{"formula": "C15 TaV2", "xc": "r2SCAN", "compression modulus [GPa]": 206, "lab value": "bulk modulus = 194 GPa (resonant ultrasound spectroscopy)"}
{"formula": "Heusler LiNi2Ge", "sg": "Fm-3m", "xc": "PBEsol", "compression modulus [GPa]": 151}
{"formula": "cubic InP", "sg": "F-43m, #216", "case": "at 2 GPa", "xc": "PET-OMAD-S (machine-learned potential)", "compression modulus [GPa]": 75, "lab value": "InP (F-43m) at ambient pressure: bulk modulus = 71.1 GPa"}
{"formula": "Hg2SeS", "sg": "P-4m2, #115", "xc": "PBEsol", "compression modulus [GPa]": 55}